| crystal | symmetry | case | method | remark | result | measured |
|---|---|---|---|---|---|---|
| Cd2In2O5 | P63/mmc | - | MACE-MPA-0 (machine-learned potential) | - | polycrystalline shear modulus in the Voigt-Reuss-Hill approximation 25.65 GPa; Young's modulus E in the Hill approximation 71.69 GPa; elastic tensor component C11 157.5 GPa; elastic tensor component C12 119.7 GPa; elastic tensor component C13 78.82 GPa; elastic tensor component C33 180.1 GPa | - |
| TaNb4P5 | C2/m | - | PET-OMat-S (machine-learned potential) | - | polycrystalline shear modulus in the Voigt-Reuss-Hill approximation 49.39 GPa; Young's modulus E in the Hill approximation 134.4 GPa; Poisson's ratio (Voigt–Reuss–Hill average) 0.361; polycrystalline longitudinal sound velocity 5.659 km s⁻¹; S-wave velocity of the polycrystalline material 2.641 km s⁻¹; Debye temperature from elastic constants 347.1 K | - |
| alpha-GaN | - | fixed AlN cell | PET-OMat-S (machine-learned potential) | - | polycrystalline shear modulus in the Voigt-Reuss-Hill approximation 111.0 GPa; Young's modulus E in the Hill approximation 291.4 GPa; elastic tensor component C11 420.8 GPa; elastic tensor component C12 196.3 GPa; elastic tensor component C13 163.5 GPa; elastic tensor component C33 450.0 GPa | unstrained GaN (P63mc): shear modulus 120 GPa (isotropic average), Young's modulus 308 GPa (single crystal), C11 390 GPa (single crystal, 300 K), C33 398 GPa (single crystal, 300 K); unstrained GaN (wurtzite, P63mc): C12 145 GPa, C13 106 GPa (single crystal, bulk) |
| C3Ge2Si5 | #160 | - | PET-OMAD-S (machine-learned potential) | - | polycrystalline shear modulus in the Voigt-Reuss-Hill approximation 59.86 GPa; Young's modulus E in the Hill approximation 155.1 GPa; elastic tensor component C11 181.5 GPa; elastic tensor component C12 65.34 GPa; elastic tensor component C13 104.6 GPa; elastic tensor component C33 271.2 GPa | - |
| SnGeSi2O8 | C2 | - | SevenNet-0 (machine-learned potential) | - | polycrystalline shear modulus in the Voigt-Reuss-Hill approximation 23.85 GPa; Young's modulus E in the Hill approximation 49.24 GPa; Poisson's ratio (Voigt–Reuss–Hill average) 0.032; polycrystalline longitudinal sound velocity 3.936 km s⁻¹; S-wave velocity of the polycrystalline material 2.736 km s⁻¹; Debye temperature from elastic constants 349.1 K | - |
| C5Si4Ti | #119 | - | PET-MAD-S 1.6 (machine-learned potential) | - | polycrystalline shear modulus in the Voigt-Reuss-Hill approximation 121.8 GPa; Young's modulus E in the Hill approximation 304.0 GPa; elastic tensor component C11 435.5 GPa; elastic tensor component C12 26.24 GPa; elastic tensor component C13 136.1 GPa; elastic tensor component C33 341.4 GPa | - |
| La2O3 | #164 | fixed Y2O3 cell | DFT-PBEsol | - | polycrystalline shear modulus in the Voigt-Reuss-Hill approximation 65.31 GPa; Young's modulus E in the Hill approximation 180.5 GPa; elastic tensor component C11 393.2 GPa; elastic tensor component C12 299.0 GPa; elastic tensor component C13 213.0 GPa | - |
| Ag2Ba2BiP | #187 | - | PBE+D3 | - | polycrystalline shear modulus in the Voigt-Reuss-Hill approximation 21.56 GPa; Young's modulus E in the Hill approximation 54.64 GPa; elastic tensor component C11 82.44 GPa; elastic tensor component C12 41.51 GPa; elastic tensor component C13 18.31 GPa; elastic tensor component C33 50.62 GPa | - |
| CoCuFe2 | #10 | - | PET-OMat-S (machine-learned potential) | - | polycrystalline shear modulus in the Voigt-Reuss-Hill approximation 41.05 GPa; Young's modulus E in the Hill approximation 113.0 GPa; Poisson's ratio (Voigt–Reuss–Hill average) 0.377; polycrystalline longitudinal sound velocity 4.958 km s⁻¹; S-wave velocity of the polycrystalline material 2.203 km s⁻¹; Debye temperature from elastic constants 328.0 K | - |
| rock-salt RbF | Fm-3m | - | PBE+D3(BJ) | - | polycrystalline shear modulus in the Voigt-Reuss-Hill approximation 13.91 GPa; Young's modulus E in the Hill approximation 35.63 GPa; elastic tensor component C11 57.58 GPa; elastic tensor component C12 11.75 GPa; elastic tensor component C44 9.85 GPa | shear modulus 12.7 GPa (single crystal, Voigt-Reuss-Hill average of single-crystal constants), Young's modulus 33.35 GPa (NaCl structure, polycrystal, 298 K, Voigt-Reuss-Hill average of single-crystal constants, from single-crystal elastic constants), C11 55.2 GPa (NaCl type, single crystal, 298 K), C12 14 GPa (295 K), C44 9.6 GPa (rocksalt, low-temperature limit) |
| CdS2Zn | #156 | - | PET-OMAD-S (machine-learned potential) | - | polycrystalline shear modulus in the Voigt-Reuss-Hill approximation 23.28 GPa; Young's modulus E in the Hill approximation 62.48 GPa; elastic tensor component C11 94.72 GPa; elastic tensor component C12 50.76 GPa; elastic tensor component C13 45.53 GPa; elastic tensor component C33 122.7 GPa | - |
| wurtzite CdSe | #186 | - | DFT-PBE | - | polycrystalline shear modulus in the Voigt-Reuss-Hill approximation 14.67 GPa; Young's modulus E in the Hill approximation 39.67 GPa; elastic tensor component C11 65.44 GPa; elastic tensor component C12 37.25 GPa; elastic tensor component C13 30.69 GPa | shear modulus 15.3 GPa, Young's modulus 50 GPa, C11 74.9 GPa (single crystal, 298 K), C12 45.2 GPa (hexagonal, single crystal, constant electric field), C13 39.3 GPa (hexagonal, point group 6mm, single crystal) |
| S3Sn5Te2 | #166 | - | SevenNet-l3i5 (machine-learned potential) | - | polycrystalline shear modulus in the Voigt-Reuss-Hill approximation 17.34 GPa; Young's modulus E in the Hill approximation 46.60 GPa; elastic tensor component C11 70.30 GPa; elastic tensor component C12 40.38 GPa; elastic tensor component C13 40.41 GPa; elastic tensor component C33 63.89 GPa | - |
| AsSb3Se2Te4 | #160 | - | MACE-MPA-0+D3(BJ) (machine-learned potential) | - | polycrystalline shear modulus in the Voigt-Reuss-Hill approximation 19.11 GPa; Young's modulus E in the Hill approximation 49.52 GPa; elastic tensor component C11 72.87 GPa; elastic tensor component C12 27.05 GPa; elastic tensor component C13 30.04 GPa; elastic tensor component C33 49.32 GPa | - |
| CdMnTe2 | #122 | - | SevenNet-l3i5 (machine-learned potential) | not the ground state | polycrystalline shear modulus in the Voigt-Reuss-Hill approximation 11.55 GPa; Young's modulus E in the Hill approximation 31.62 GPa; ΔE (vs. R3m phase) -0.34 meV per atom; Poisson's ratio (Voigt–Reuss–Hill average) 0.368; polycrystalline longitudinal sound velocity 3.287 km s⁻¹; S-wave velocity of the polycrystalline material 1.501 km s⁻¹ | - |
| Ag3Se2 | #113 | - | PET-OMat-S (machine-learned potential) | - | polycrystalline shear modulus in the Voigt-Reuss-Hill approximation 10.43 GPa; Young's modulus E in the Hill approximation 29.38 GPa; elastic tensor component C11 67.87 GPa; elastic tensor component C12 40.17 GPa; elastic tensor component C13 47.82 GPa; elastic tensor component C33 73.27 GPa | - |
| Ta | Im-3m | - | MACE-MPA-0 (machine-learned potential) | - | polycrystalline shear modulus in the Voigt-Reuss-Hill approximation 34.27 GPa; Young's modulus E in the Hill approximation 97.34 GPa; elastic tensor component C11 240.6 GPa; elastic tensor component C12 184.0 GPa; elastic tensor component C44 38.95 GPa; Poisson's ratio (Voigt–Reuss–Hill average) 0.420 | shear modulus 69 GPa (annealed), Young's modulus 186.2 GPa (bcc), C11 261 GPa (bcc, single crystal, 300 K, adiabatic), C12 158.2 GPa (0 K, adiabatic), C44 82.5 GPa (bcc, 298 K), Poisson's ratio 0.36 (bcc) |
| Mg2TiSiO6 | R3 | - | r2SCAN+D3(BJ) | - | polycrystalline shear modulus in the Voigt-Reuss-Hill approximation 111.8 GPa; Young's modulus E in the Hill approximation 282.3 GPa; elastic tensor component C11 400.9 GPa; elastic tensor component C12 160.3 GPa; elastic tensor component C13 93.19 GPa | - |
| O9ReW2 | #65 | - | DFT (LDA) | - | polycrystalline shear modulus in the Voigt-Reuss-Hill approximation 135.7 GPa; Young's modulus E in the Hill approximation 348.2 GPa; Poisson's ratio (Voigt–Reuss–Hill average) 0.283; polycrystalline longitudinal sound velocity 7.875 km s⁻¹; S-wave velocity of the polycrystalline material 4.332 km s⁻¹; Debye temperature from elastic constants 605.9 K | - |
| HfN3TiZr | #156 | - | PET-OMat-S (machine-learned potential) | - | polycrystalline shear modulus in the Voigt-Reuss-Hill approximation 143.6 GPa; Young's modulus E in the Hill approximation 360.1 GPa; elastic tensor component C11 420.9 GPa; elastic tensor component C12 138.8 GPa; elastic tensor component C13 167.5 GPa; elastic tensor component C33 404.4 GPa | - |
| CoIrGeSi | Pmm2 | - | PET-OMat-S (machine-learned potential) | - | polycrystalline shear modulus in the Voigt-Reuss-Hill approximation 73.18 GPa; Young's modulus E in the Hill approximation 193.7 GPa; Poisson's ratio (Voigt–Reuss–Hill average) 0.324; polycrystalline longitudinal sound velocity 5.073 km s⁻¹; S-wave velocity of the polycrystalline material 2.591 km s⁻¹; Debye temperature from elastic constants 363.9 K | - |
| Cu2GaAlO4 | P-3m1 | - | DFT-PBEsol | - | polycrystalline shear modulus in the Voigt-Reuss-Hill approximation 71.67 GPa; Young's modulus E in the Hill approximation 189.1 GPa; elastic tensor component C11 268.4 GPa; elastic tensor component C12 83.30 GPa; elastic tensor component C13 103.3 GPa | - |
| Co2Li3O6V | #12 | - | SevenNet-l3i5 (machine-learned potential) | - | polycrystalline shear modulus in the Voigt-Reuss-Hill approximation 42.05 GPa; Young's modulus E in the Hill approximation 111.9 GPa; Poisson's ratio (Voigt–Reuss–Hill average) 0.330; polycrystalline longitudinal sound velocity 6.066 km s⁻¹; S-wave velocity of the polycrystalline material 3.053 km s⁻¹; Debye temperature from elastic constants 494.4 K | - |
| AuNi7 | #123 | - | EAM (force field) | - | polycrystalline shear modulus in the Voigt-Reuss-Hill approximation 67.48 GPa; Young's modulus E in the Hill approximation 178.4 GPa; elastic tensor component C11 274.0 GPa; elastic tensor component C12 84.63 GPa; elastic tensor component C13 141.5 GPa; elastic tensor component C33 217.1 GPa | - |
| CdSe4Zn3 | #215 | - | MACE-MPA-0+D3(BJ) (machine-learned potential) | - | polycrystalline shear modulus in the Voigt-Reuss-Hill approximation 21.11 GPa; Young's modulus E in the Hill approximation 56.57 GPa; elastic tensor component C11 74.54 GPa; elastic tensor component C12 50.94 GPa; elastic tensor component C44 31.16 GPa | - |
| CdSeSn2Te2 | #156 | - | DFT-PBEsol | - | polycrystalline shear modulus in the Voigt-Reuss-Hill approximation 20.97 GPa; Young's modulus E in the Hill approximation 55.54 GPa; elastic tensor component C11 81.53 GPa; elastic tensor component C12 35.58 GPa; elastic tensor component C13 43.06 GPa; elastic tensor component C33 68.36 GPa | - |
| MnCd | Pm-3m | - | PET-OMat-S (machine-learned potential) | - | polycrystalline shear modulus in the Voigt-Reuss-Hill approximation 24.08 GPa; Young's modulus E in the Hill approximation 64.95 GPa; highest phonon frequency at q = 0 for the cell used in the calculation 171.5 1/cm; Poisson's ratio (Voigt–Reuss–Hill average) 0.348 | - |
| CoAl3 | P4/mmm | - | MACE-MPA-0 (machine-learned potential) | - | polycrystalline shear modulus in the Voigt-Reuss-Hill approximation 23.23 GPa; Young's modulus E in the Hill approximation 64.28 GPa; elastic tensor component C11 173.5 GPa; elastic tensor component C12 64.29 GPa; elastic tensor component C13 68.69 GPa; elastic tensor component C33 103.7 GPa | - |
| MoPt2Ta | #25 | - | MACE-MPA-0 (machine-learned potential) | - | polycrystalline shear modulus in the Voigt-Reuss-Hill approximation 97.05 GPa; Young's modulus E in the Hill approximation 258.3 GPa; Poisson's ratio (Voigt–Reuss–Hill average) 0.331; polycrystalline longitudinal sound velocity 4.678 km s⁻¹; S-wave velocity of the polycrystalline material 2.353 km s⁻¹; Debye temperature from elastic constants 313.1 K | - |
| O8PbSi2Sn | #47 | - | MACE-MPA-0 (machine-learned potential) | - | polycrystalline shear modulus in the Voigt-Reuss-Hill approximation 86.91 GPa; Young's modulus E in the Hill approximation 225.4 GPa | - |
| ZnSnO3 | C2/m | - | MACE-MPA-0 (machine-learned potential) | - | polycrystalline shear modulus in the Voigt-Reuss-Hill approximation 60.68 GPa; Young's modulus E in the Hill approximation 154.3 GPa | - |
| NbRe3S4Te4 | #160 | - | PET-MAD-S 1.6 (machine-learned potential) | - | polycrystalline shear modulus in the Voigt-Reuss-Hill approximation 25.77 GPa; Young's modulus E in the Hill approximation 68.08 GPa; elastic tensor component C11 116.0 GPa; elastic tensor component C12 55.44 GPa; elastic tensor component C13 36.50 GPa; elastic tensor component C33 90.30 GPa | - |